{"formula": "covellite CuS", "sg": "P63/mmc", "measured": "a = 3.792, c = 16.34 Å (covellite, 298 K, X-ray diffraction)", "xc": "r2SCAN0", "unit cell dimension a [Å]": 3.786, "lattice parameter c [Å]": 16.348}
{"formula": "cubic perovskite CaO3Zr", "measured": "a = 4.02 Å (diffraction)", "xc": "revPBE+D3", "unit cell dimension a [Å]": 4.116}
{"formula": "rutile TiO2", "sg": "P42/mnm", "measured": "a = 4.584, c = 2.953 Å (rutile)", "xc": "vdW-DF-cx", "unit cell dimension a [Å]": 4.598, "lattice parameter c [Å]": 2.948}
{"formula": "alpha-KNO3", "sg": "Pnma", "measured": "a = 6.431, b = 5.414, c = 9.166 Å (298 K, diffraction, on the paper's own axes)", "xc": "BLYP", "unit cell dimension a [Å]": 6.790, "b [Å]": 5.541, "lattice parameter c [Å]": 9.371}
{"formula": "intermetallic Zr2Ag", "sg": "I4/mmm", "measured": "a = 3.253 Å (C11b)", "xc": "vdW-DF-cx", "unit cell dimension a [Å]": 3.218, "lattice parameter c [Å]": 11.964}
{"formula": "CGeV2 MAX phase", "measured": "a = 3, c = 12.25 Å (MAX phase)", "xc": "HSEsol", "unit cell dimension a [Å]": 2.971, "lattice parameter c [Å]": 11.741}
{"formula": "orthorhombic FeSi2", "measured": "a = 9.863, b = 7.791, c = 7.833 Å (diffraction, on the paper's own axes)", "xc": "r2SCAN0", "unit cell dimension a [Å]": 9.853, "b [Å]": 7.705, "lattice parameter c [Å]": 7.783}
{"formula": "cobalt silicide (Co2Si)", "sg": "Pnma", "measured": "a = 4.906, b = 3.729, c = 7.09 Å (powder, Guinier X-ray diffraction, on the paper's own axes)", "xc": "rVV10", "unit cell dimension a [Å]": 4.904, "b [Å]": 3.728, "lattice parameter c [Å]": 7.071}
{"formula": "Tl3AsS4", "sg": "Pnma", "measured": "a = 8.894, b = 10.855, c = 9.079 Å (diffraction, on the paper's own axes)", "xc": "r2SCAN", "unit cell dimension a [Å]": 9.053, "b [Å]": 10.973, "lattice parameter c [Å]": 9.205}
{"formula": "hexagonal B2Ti", "measured": "a = 3.028, c = 3.228 Å", "xc": "r2SCAN0", "unit cell dimension a [Å]": 3.010, "lattice parameter c [Å]": 3.199}
{"formula": "intermetallic LuAu2", "sg": "I4/mmm", "measured": "a = 3.623, c = 8.875 Å (MoSi2 type)", "xc": "LAK", "unit cell dimension a [Å]": 3.718, "lattice parameter c [Å]": 9.115}
{"formula": "orthorhombic CsPbBr3", "sg": "Pnma", "measured": "a = 8.255, b = 11.759, c = 8.207 Å (diffraction, on the paper's own axes)", "xc": "HSE06", "unit cell dimension a [Å]": 8.486, "b [Å]": 11.834, "lattice parameter c [Å]": 8.189}
{"formula": "Cu3Au-type Pd3Sn", "measured": "a = 3.97 Å (cubic (fcc))", "xc": "LAK", "unit cell dimension a [Å]": 4.104}
{"formula": "GdPdBi", "sg": "F-43m", "measured": "a = 6.68 Å (single crystal, XRD on crystal facets)", "xc": "r2SCANh", "unit cell dimension a [Å]": 6.719}
{"formula": "L12 NbRh3", "measured": "a = 3.865 Å (L1_2)", "xc": "BLYP", "unit cell dimension a [Å]": 3.953}
{"formula": "intermetallic Ce3Pd3Bi4", "sg": "I-43d", "measured": "a = 10.052 Å (X-ray diffraction)", "xc": "PBEsol", "unit cell dimension a [Å]": 9.895}
{"formula": "TiAl3-type Pt3V", "measured": "a = 3.846, c = 7.796 Å", "xc": "B3LYP", "unit cell dimension a [Å]": 3.953, "lattice parameter c [Å]": 8.021}
{"formula": "LiAl(PO4)(OH)", "sg": "P-1", "measured": "a = 5.18, b = 7.15, c = 5.04 Å (triclinic montebrasite, structure determination from earlier work, on the paper's own axes)", "xc": "r2SCAN+rVV10", "unit cell dimension a [Å]": 5.015, "b [Å]": 5.178, "lattice parameter c [Å]": 7.008, "α [deg]": 106.55, "β [deg]": 109.36, "unit cell angle ∠(a, b) [deg]": 97.93}
{"formula": "chalcopyrite AgGaS2", "measured": "a = 5.755 Å", "xc": "PBE", "unit cell dimension a [Å]": 5.778, "lattice parameter c [Å]": 10.627}
{"formula": "monoclinic Cu2GeS3", "sg": "Cc", "measured": "a = 5.3 Å (on the paper's own axes)", "xc": "r2SCAN", "unit cell dimension a [Å]": 6.423, "b [Å]": 11.211, "lattice parameter c [Å]": 6.443, "β [deg]": 109.05}
{"formula": "trigonal Ge2Sr", "measured": "a = 4.104, c = 5.165 Å (experimental value quoted from Evers et al.)", "xc": "BLYP", "unit cell dimension a [Å]": 4.250, "lattice parameter c [Å]": 5.290}
{"formula": "lithium platinum boride (Li2Pt3B)", "sg": "P4_332", "measured": "a = 6.755 Å", "xc": "MS2", "unit cell dimension a [Å]": 6.743}
{"formula": "LiGaO2", "sg": "Pna21", "measured": "a = 5.406, c = 5.013 Å (on the paper's own axes)", "xc": "r2SCAN", "unit cell dimension a [Å]": 5.405, "b [Å]": 6.357, "lattice parameter c [Å]": 5.014}
{"formula": "Ni", "measured": "a = 3.52 Å (fcc, 298 K)", "xc": "r2SCAN0", "unit cell dimension a [Å]": 3.632}